First-principles data

When NSc (Fm-3m) is measured, the static permittivity is 29.5 (film, spectroscopic ellipsometry). Within GGA-PBE, h-NSc in P63/mmc, No. 194 (remark: doubtful) is found to have a static dielectric constant κ of 35.
Within HSE06@PBE, rhombohedral BiSSbTe2 in R3m, No. 160 (+2.4% equibiaxial strain in (0001)) is found to have a computed minimum direct band gap of 0.665 eV.
As measured, Se2Si (Ibam) has a volume of 28.25 Å³/atom (diffraction). monoclinic Se2Si in P21/c, No. 14 was studied in DFT-LDA, where its volume per atom equals 25 A^3/atom.
Within GGA-PBE, Hf5NiSn3 in P63/mcm is found to have a maximum local spin moment of 0.000 μ_B.
rhombohedral BiK2NbO6 in R3, No. 146 was studied in DFT-LDA (remark: doubtful), where its harmonic mean of the directional hole effective masses equals 5.234 m₀.
As measured, FeCr2S4 (Fd-3m) has an ordered moment of 4.2 μB (powder, for Fe, neutron diffraction). Within GGA-PBE, spinel FeCr2S4 in Fd-3m is found to have a maximum local spin moment of 2.973 μ_B.
hexagonal CoMnO6Y2 in P-6m2, No. 187 (+2% equibiaxial strain in (11-20)) was studied in GGA-PBEsol (remark: not the ground state), where its volume per atom equals 12 A^3/atom.
AlCu in R-3m (-1.2% uniaxial strain along [0001]) was studied in PW91 (remark: without LO-TO splitting), where its highest optical phonon frequency at Γ equals 323 cm^-1.
Within MACE-MPA-0 (machine-learned potential), trigonal ordered InP0.5Sb0.5 in P3m1, No. 156 is found to have a volume per atom of 31 A^3/atom.
Within SevenNet-0 (machine-learned potential), tetragonal CoCuIn2 in P4/mmm, No. 123 (remark: not the ground state; doubtful: it relaxed to a cell whose proportions differ from the given one's by over 8%) is found to have an elastic tensor component C44 of 31.57 GPa and a ν_VRH of 0.422.
tetragonal Ba2O6PbZr in P4/mmm, No. 123 was studied in GGA-PBEsol, where its mass density equals 7.315 g/cm^3, its average nearest-neighbor distance equals 2.275 Å, its lattice parameter a equals 4.242 Å, its lattice parameter c equals 8.441 Å and its mean Zr-site bond distance (CN = 4) equals 2.091 Å.
Within SCAN, Sn5C3 in Pm (at 3 GPa) is found to have a D(E) averaged from about 0.2 eV below to about 0.2 eV above E_F of 0.319 states/eV per atom.
When MgO (magnesia, Fm-3m) is measured, the band gap is 7.8 eV. wurtzite MgO in P63mc was studied in PBE0, where its computed band-gap energy equals 5.8 eV.
Within rSCAN, orthorhombic ordered AlP0.75As0.25 in Amm2, No. 38 (under uniaxial strain of +1.2% in the [010] direction) is found to have a computed minimum direct band gap of 1.711 eV.
Within DFT-LDA, tetragonal CrMnOsZr in I-4m2, No. 119 (remark: doubtful) is found to have a D(E) averaged from about 0.4 eV below to about 0.4 eV above E_F of 1.249 states/eV per atom, a spin polarization ratio near the Fermi energy of 49.03 % and a maximum local spin moment of 1.202 μ_B.
MgZn2S2Se in P3m1 (at 4 GPa) was studied in HSEsol, where its computed band-gap energy equals 2.9 eV.
tetragonal Ag2AsKO4 in I-42m, No. 121 was studied in DFT-LDA, where its ΔE_f equals -1.1 eV per atom.
Within PET-MAD-S 1.6 (machine-learned potential), tetragonal As2In4NP in P-42m, No. 111 is found to have a ΔE_f of -0.2 eV per atom.
cubic Al2Ti in Fm-3m, No. 225 was studied in EAM (force field) (remark: without LO-TO splitting), where its highest optical phonon frequency at Γ equals 220 cm^-1.
Within DFT-LDA, trigonal S2Ti in P-3m1, No. 164 (+1% equibiaxial strain in (0001)) is found to have a wavenumber of the lowest-lying optical phonon at the Brillouin zone centre (negative if imaginary) of 183.3 cm^-1.
orthorhombic ordered Zr0.5Ti0.5O2 in Pmn21, No. 31 was studied in GGA-PBEsol, where its maximum first-shell O–neighbour separation r_max equals 2.109 Å.
Within SevenNet-0 (machine-learned potential), hexagonal AlInO3 in P63/mmc, No. 194 is found to have a volume per atom of 11 A^3/atom.
Within HSEsol, HfZrGe2O8 in C222 (on the lattice of HfZrMo2O8) is found to have a computed band-gap energy of 4.0 eV.
Within DFT-LDA, orthorhombic AlGaIn2Sb4 in Pmm2, No. 25 (under uniaxial strain of -2% in the [010] direction) is found to have a lattice parameter a of 4.443 Å, a unit-cell parameter b of 8.703 Å, a lattice parameter c of 6.328 Å, a mass density of 5.520 g/cm^3, an average nearest-neighbor distance of 2.673 Å and a shortest Sb–neighbor distance in the first coordination shell of 2.629 Å.
Within GW (G0W0 from PBE), hexagonal SeTeW in P63mc, No. 186 (under uniaxial strain of +2% in the [11-20] direction) is found to have a computed minimum direct band gap of 1.628 eV.
rhombohedral AlLaO3 was studied in GGA-PBEsol (remark: doubtful), where its wavenumber of the lowest-lying optical phonon at the Brillouin zone centre (negative if imaginary) equals 26.44 cm^-1.
Within WC, tetragonal InNaO in P4/mmm, No. 123 ((110) biaxial strain, ε_∥ = +2.25%, ε_⊥ = 0) is found to have a computed band-gap energy of 0.0 eV.
cubic O6Pb2TiZr in Fm-3m, No. 225 was studied in GGA-PBEsol, where its mass density equals 8.271 g/cm^3, its average nearest-neighbor distance equals 2.145 Å, its lattice parameter a equals 8.049 Å and its mean Pb-site bond distance (CN = 12) equals 2.846 Å.
layered perovskite O4RuSr2 (under uniaxial strain of -1% in the [100] direction) was studied in GGA-PBE, where its D(E) averaged from about 0.2 eV below to about 0.2 eV above E_F equals 0.482 states/eV per atom, its spin polarization ratio near the Fermi energy equals 8.63 %, its maximum local spin moment equals 0.204 μ_B, its strain-induced change in total energy equals 0.770 meV per atom and its applied uniaxial stress (σ > 0 for tension) equals -1.683 GPa.
Within GGA-PBEsol, Al4SnO8 in C2/m (+0.75% biaxial strain in the (001) plane) is found to have a volume per atom of 11 A^3/atom.
Within GGA-PBE, L11 CuNi is found to have an average Fermi velocity of 3.582 10⁵ m/s and a maximum local spin moment of 0.178 μ_B.
tetragonal Al4CoNi in P4/nmm, No. 129 was studied in WC (remark: doubtful: it includes the strain energy of another functional's geometry), where its ΔE_f equals -0.4 eV per atom.